According to PBEsol, AuAgCl₆ (P312) has an atomic volume of 22.7 Å^3/atom.
According to HSE06, Na₂LaYSe₄ (P2/m) has an atomic volume of 27.1 Å^3/atom.
At the MACE-MPA-0 (machine-learned potential) level, CoCu₃Al₄ (P4/mmm) shows an atomic volume of 12.7 Å^3/atom.
At the r2SCAN level, BaOsFeO₆ (P-31m) shows an atomic volume of 14.4 Å^3/atom.
At the r2SCAN level, PbHgSSe (P3m1) shows an atomic volume of 32.2 Å^3/atom.
According to GFN1-xTB (tight binding), RuIr₇ (Fm-3m) has an atomic volume of 15.0 Å^3/atom.
According to PBEsol, Sn₂SeSO₁₀ (C2) (at 6 GPa) has an atomic volume of 12.6 Å^3/atom.
At the r2SCAN level, Hg2GeTe4 (I-4) shows an atomic volume of 33.6 Å^3/atom.
According to r2SCAN, Sr₃CoZnO₆ (R-3c) (non-spin-polarized) has an atomic volume of 12.8 Å^3/atom. In the lab, Sr3CoZnO6 (R-3c) shows a volume of 13.04 Å³/atom (295 K, diffraction).
According to HSE06, Ti₂Nb₄Mo₈AlAg (C2/m) (+0.8% uniaxial strain parallel to [100]) has an atomic volume of 16.1 Å^3/atom.
According to r2SCAN, ordered Sr₀.₅Ca₀.₅CdO₂ (I4/mmm) has an atomic volume of 15.2 Å^3/atom.
At the PET-OMat-S (machine-learned potential) level, MgZn₆Te₇ (R3m) (biaxial ε∥ = +0.75%, (11-20) plane) shows an atomic volume of 30.5 Å^3/atom.
According to r2SCAN+rVV10, GeP₄S₇ (P-3m1) has an atomic volume of 18.2 Å^3/atom.
At the PBEsol level, MnSi₂ (manganese disilicide) (Fm-3m) shows an atomic volume of 13.4 Å^3/atom.
According to OFR2, LaNiO₂ (P4/mmm) has an atomic volume of 12.8 Å^3/atom.
According to PET-OMAD-S (machine-learned potential), AgPbSeF (P4/nmm) (+1% biaxial strain in the (001) plane) has an atomic volume of 19.6 Å^3/atom.